First-principles data

- GeCu2O4 in C2/c: mBJ largest spin moment on one atom 0.779 μB; vs measured: GeCu2O4 (I41/amd): ordered moment = 0.89 μB (for Cu, roughly, at 2 K, by neutron diffraction, on a powder)
- Ca4Mg(110) surface in No. 114, 9.9-Å-thick slab: vdW-DF2 (remark: doubtful: it includes the strain energy of another functional's geometry) surface energy 0.42 J/m2
- TaRh2, (001) film, about 12 Å thick, with Co for the outermost Rh: DFT-HSE06 work function 3.89 eV
- CaLa2RhS6 in No. 148: DFT-PBEsol density of states within about 0.4 eV of the Fermi level 0.603 states/eV per atom, highest zone-centre vibration of the computed cell 370.3 cm⁻¹
- Co2InY2 in No. 127: PET-OMat-S (machine-learned potential) volume 20.0 Å³/atom
- Ca3Mg4Sc in No. 123, Ba atom occupying a Ca lattice site (next to 5 Ca, 8 Mg and 1 Sc), on 1 of 12 sublattice sites: DFT-HSE06 density of states within about 0.4 eV of the Fermi level 0.695 states/eV per atom
- Ge3Sn(100) surface in No. 5, 4.2 Å thick hydrogen-passivated film: DFT-HSE06 ionization energy 5.23 eV
- Ruddlesden-Popper Fe2O7Sr3, N atom occupying an O lattice site (site 1 of 3), on 1 of 28 sublattice sites: DFT-HSE06 net spin moment of the cell 31.07 μB, largest spin moment on one atom 3.643 μB
- PdPt3 in No. 194: r2SCAN+SOC energy of formation 0.03 eV/atom
- C3Ge2Si3 in No. 6, Ga atom occupying a Ge lattice site (site 2 of 2), on 1 of 8 sublattice sites: HISS density of states within about 0.4 eV of the Fermi level 0.105 states/eV per atom
- Hf3Li2N6Zr in No. 8: DFT-r2SCAN mean distance from Hf to its 6 nearest neighbours 2.215 Å, mean distance from Zr to its 6 nearest neighbours 2.237 Å
- CaInZn in No. 157, neutral In-on-Zn antisite, 27-atom simulation cell: DFT-r2SCAN density of states within about 0.4 eV of the Fermi level 0.522 states/eV per atom
- GeNi2Si5Zr6 in No. 1, large pair separation: HSE12s density of states within about 0.4 eV of the Fermi level 0.368 states/eV per atom
- GeO4Ra2(001) surface in No. 139, 13.3-Å-thick slab: HSE12s electron affinity 0.69 eV
- BC4N4Tl in No. 15: PBE0 theoretical widest gap near the Fermi level 7.350 eV, theoretical gap between filled and empty levels 7.350 eV
- F6KPdRb2 in No. 87, neutral interstitial F, 30-atom supercell, referenced to the pure elements: r2SCAN+SOC defect formation energy -1.29 eV
- MoTaW, thin (100)-oriented layer, thickness: approx. 13 Å: DFT-r2SCAN work function 4.21 eV
- HfNi3Zn2 in P-3m1: PET-OMat-S (machine-learned potential) elastic constant C11 224.8 GPa, elastic constant C12 120.1 GPa, elastic constant C13 103.1 GPa, elastic constant C33 237.1 GPa, elastic constant C44 21.35 GPa
- YFeF6, sheet: DFT-PBEsol largest spin moment on one atom 4.049 μB
- Bi2F12Zn, neutral Bi vacancy in a sheet, 30-atom simulation cell: DFT-PBEsol height between the outermost atoms 7.711 Å, mean outward shift of the defect site's first shell of neighbours -0.187 Å, largest shift of a host atom 1.913 Å
- BaAu2Sn in P63/mmc, Ge substituting for Sn, 1 in 8: DFT-r2SCAN lattice constant a 4.758 Å, lattice constant c 11.29 Å, mean distance from the doped site to its 6 nearest neighbours 2.747 Å, change in volume per atom -0.808 %
- Cu2O(101) surface in No. 96, 7.0-Å-thick slab: DFT-PBEsol (remark: doubtful: the cells may differ in a second way, such as a distortion that only some of them made, so their differences needn't come from the stated change) surface energy 0.18 J/m2
- AgC2N3 in No. 62, As atom occupying a C lattice site (site 2 of 2), on 1 of 16 sublattice sites: DFT-PBEsol substitution energy 2.17 eV
- C7Nb2Ta3V2 in No. 160, O atom occupying a C lattice site (site 3 of 7), with 14.3% oxygen: DFT-HSE06 density of states within about 0.4 eV of the Fermi level 0.367 states/eV per atom
- CoScSn4 in No. 69, neutral Sc-on-Sn antisite (site 2 of 2), 24-atom supercell, referenced to the pure elements: DFT-r2SCAN defect formation energy -0.96 eV
- BaCuIrRh(11-20) surface in No. 160, 4.3-Å-thick slab: DFT-HSE06 (remark: doubtful) work function 3.80 eV
- orthorhombic GeN2Zn, B atom occupying a Ge lattice site, on 1 of 8 sublattice sites: DFT-HSE06 theoretical widest gap near the Fermi level 3.344 eV, theoretical gap between filled and empty levels 0.000 eV; vs measured: undoped GeN2Zn (Pna21): band gap = 3.2 eV
- Sr2Zn3O5 in Immm, neutral Zn vacancy (4-fold site), 50-atom cell: DFT-r2SCAN mean outward shift of the defect site's first shell of neighbours 0.208 Å, largest shift of a host atom 0.302 Å
- AlMoNiTa(110) surface in No. 216, 8.7-Å-thick slab: DFT-PBEsol density of states within about 0.2 eV of the Fermi level 0.788 states/eV per atom
- CSi in No. 38, neutral Si-on-C antisite (next to 2 C), C-rich environment, 48 atoms per supercell: r2SCAN+rVV10 defect formation energy -0.48 eV
- SrCu3 in R-3m: DFT-r2SCAN volume 19.8 Å³/atom
- LaVO4 in I41/a, (001) surface, 8.9 Å film: MACE-MPA-0 (machine-learned potential) surface energy 0.69 J/m2